Crystal & Space group & experiment & Theory & Result \\
\hline
cubic Laves phase HoIr₂ & - & volume 17.60 Å³/atom (diffraction) & r2SCAN0 & volume per atom 17.3 Å³ per atom \\
indium(III) antimonide-I & - & shear modulus 23 GPa (isotropic average), Young's modulus 61.9 GPa (zincblende, isotropic polycrystal average), Poisson's ratio 0.298 (isotropic average of measured elastic constants), C11 67.2 GPa (single crystal, 298 K, adiabatic), C12 36.7 GPa (single crystal, 298 K, adiabatic) & RPBE & isotropic shear modulus 18.8 GPa; tensile modulus (isotropic) 47.3 GPa; isotropic Poisson's ratio 0.257; elastic constant C11 49.5 GPa; elastic constant C12 23.9 GPa; elastic constant C13 23.9 GPa \\
Sr2CuO2Br2 & I4/mmm & - & r2SCAN+U+rVV10 & heat of formation -2.25 eV/atom \\
tantalum nickel sulfide & Cmcm, no. 63 & - & MS2 & volume per atom 21.0 Å³ per atom \\